DFT results

formula & space group & case & functional & volume [Å³ per atom] & experiment \\
\hline
MgZnO2 & P3m1 & +1% biaxial strain in the (0001) plane & PBEsol & 12 & - \\
CsCl-type CsI & Pm-3m & - & MACE-MPA-0 (machine-learned potential) & 51 & volume 47.62 Å³/atom (diffraction) \\
monoclinic NiPtZr$_{2}$Si$_{4}$ & Pm, No. 6 & +1% biaxial strain in the (001) plane & PET-OMat-S (machine-learned potential) & 15 & - \\
thiospinel Co$_{2}$NiS$_{4}$ & - & -0.8% uniaxial strain along [110] & PBEsol & 14 & - \\
tetragonal In$_{2}$PAs & P-4m2, No. 115 & +2% biaxial strain in the (100) plane & GFN1-xTB (tight binding) & 28 & - \\
Nd2CuO4-type PdLa$_{2}$O$_{4}$ & - & at 8 GPa & r²SCAN & 14 & PdLa2O4 (I4/mmm) at ambient pressure: volume 14.82 Å³/atom (diffraction) \\
tetragonal AlInSc$_{2}$N$_{4}$ & P4/mmm, No. 123 & - & r²SCAN+SOC & 11 & - \\
InGa3S4 & P3m1 & - & SevenNet-l3i5+D3(BJ) (machine-learned potential) & 23 & - \\
cubic AgNa$_{3}$O & Pm-3m, No. 221 & -2.4% biaxial strain in the (001) plane & r²SCAN & 19 & - \\
monoclinic Co$_{2}$FeLi$_{3}$O$_{6}$ & C2/m, No. 12 & - & PBE+U & 9 & - \\
orthorhombic NbTiSi$_{4}$ & Amm2, No. 38 & - & PBEsol & 14 & - \\
rhombohedral Al$_{3}$InZn$_{2}$O$_{8}$ & R-3m, No. 166 & - & PBEsol & 10 & - \\